Computed values

According to r²SCAN+U, Sr2FeTiO6 (P4/mmm) has a density of 5.32 g/cm³, an energy above competing phases of 10 meV/atom and a states at Fermi level of 0.07 per eV per atom.
According to DFT (r2SCAN), FeWN₂ (P6₃/mmc) has a lead of parallel spins over the best other order of 18 meV per magnetic atom.
According to DFT (r2SCAN), the VW (010) surface (Cmmm) has a work function of 4.87 eV.
At the DFT (r2SCAN) level, YZn (Cmcm) shows a formation energy of -0.35 eV/atom. Measurements on YZn (Pm-3m) find a formation enthalpy of -89.7 kJ/mol (give or take 0.023, extrapolated from higher temperatures, at 298 K, from the vapour pressure of zinc).
At the r²SCAN+rVV10 level, CaCuSbS₃ (Pmn2₁) shows a shear modulus of 16 GPa and a Young's modulus of 41 GPa.
According to DFT (r2SCAN), the TlScZr₂Se₆ (0001) surface (P3̄1m) has a surface energy of 0.09 J/m2.
At the DFT (r2SCAN) level, the NaInS₂ (213̄4) surface (R3̄m) shows a surface energy of 0.49 J/m2.
According to hybrid DFT (HSE06), Li4Cu2AlSn2BS10 (P2221) has a volume of 19.4 Å³/atom.
At the DFT (r2SCAN) level, LaTcRuSi2 (I-4m2) shows a magnetic moment of 0.00 μB/atom.
At the an estimate of Ce³⁺'s light (PBEsol ΔSCF and a learned potential's force constants) level, Li2CaSiO4 (I-42m) shows an estimated Stokes shift of Ce³⁺ of 0.19 eV and an estimated width of each of Ce³⁺'s two emission bands at 300 K of 181 meV.
At the DFT (r2SCAN) level, Sc₆CO₆ (R3̄m) shows a formation energy of -3.02 eV/atom.
According to hybrid DFT (HSE06), orthorhombic perovskite ScAlO₃ has a theoretical least direct gap of 6.77 eV, a density of 4.31 g/cm³ and an energy above competing phases of 26 meV/atom. In the lab, it shows a density of 4.28 g/cm³ (perovskite).
At the hybrid DFT (HSE06) level, Ba₃Lu₄O₉ (R32) shows a magnetic moment of 0.00 μB/atom.
At the DFT (r2SCAN) level, LaRuRhH₂ (C2/c) shows a bulk modulus of 129 GPa.
According to r²SCANh, SrZn₁₅TeS₁₅ (Pmn2₁) has a theoretical band gap of 3.25 eV.
At the DFT (r2SCAN) level, the Zr₂Co₂Ga₃Al₇ (101) surface (I4mm) (spin-restricted) shows a surface energy of 1.71 J/m2.
According to the study of adsorption in HSE06 (starting from r²SCAN's structures), the Sc₄GeP₃ (100) surface (Pm3̄m) (remark: on one of two sides that nearly tie) has an adsorption energy of CO by HSE06 of -0.62 eV and an adsorption energy of H less that of CO by HSE06 of 0.11 eV.
According to DFT (r2SCAN), Th₂HfC₂Se₂ (I4₁/acd) has a theoretical band gap of 0.00 eV.
According to DFT (r2SCAN), a neutral O vacancy defect (Vac_O) in Sr₂LaAl₂O₇ (I4/mmm) (oxygen-rich environment) has a formation energy of -0.27 eV.
At the DFT (r2SCAN) level, ZrTaS (P4/nmm) shows a magnetic moment of 0.00 μB/atom.
According to r²SCAN+rVV10, NaLu₂AgO₄ (P3̄m1) has an electrons' distance to the next band at their edge of 2.05 eV, a holes' least distance to the next band, among the states near their edge of 0.55 eV, a hole mass in the lightest direction of 2.07 mₑ, a hole mass in the heaviest direction of 29.33 mₑ, a distance from the holes' edge to the other spin's of 0.00 eV and a holes' distance to the next band at their edge of 0.84 eV.
According to DFT (r2SCAN), the CuAl (100) surface (Pnma) has a surface energy of 1.29 J/m2.
According to DFT (r2SCAN), HoIrIn (P6̄2m) has a density of 12.50 g/cm³, an energy above competing phases of -15 meV/atom and a states at Fermi level of 0.59 per eV per atom.
At the hybrid DFT (HSE06) level, La3O3(O2)2 (C2/m) shows a theoretical band gap of 2.21 eV.
According to DFT (r2SCAN), MnZnSb (P2₁/m) has a mean surface energy of the equilibrium shape of 0.65 J/m², a share of the equilibrium shape on its main form of face of 42 %, a flatness of the equilibrium shape of 1.4, an elongation of the equilibrium shape of 1.04, a sphericity of the equilibrium shape of 0.88 and a formation energy of a 5 nm particle of -0.022 eV per atom.
At the DFT (r2SCAN) level, Sc6B6N2HF (R3m) shows a formation energy of -1.45 eV/atom.
At the r²SCAN+rVV10 level, SnSbTe₂I (P321) shows a magnetic moment of 0.00 μB/atom.
At the hybrid DFT (HSE06) level, beta-Ga₂O₃ (C2/m) shows a theoretical least direct gap of 4.17 eV, a theoretical band gap with spin-orbit coupling of 4.17 eV, a density of 5.91 g/cm³ and an energy above competing phases of -315 meV/atom. Experimentally, it has a smallest direct gap of 4.9 eV (β, ARPES), a band gap of 4.6 eV (beta, monoclinic, powder, 300 K, diffuse reflectance) and a density of 5.88 g/cm³ (β, X-ray density).
According to HSE06, as a correction to r²SCAN, the SrCa₂WO₆ (112̄0) surface (R3) (against: GaN) (remark: a learned potential puts a cut that couldn't be used 0.24 J/m² lower) has an ionisation energy by HSE06 of 7.49 eV and an electron affinity by HSE06 of 2.50 eV.
At the DFT (r2SCAN) level, Nb₂Co₃Ge (P6₃/mmc) shows a bulk modulus of 197 GPa.
At the DFT (r2SCAN) level, Li3Ag4Cd6In7S20 (I-4) shows an electronic permittivity by r2SCAN of 6.26.
At the r²SCAN+rVV10 level, MgTe2O5 (Pbcn) shows a theoretical band gap of 2.69 eV.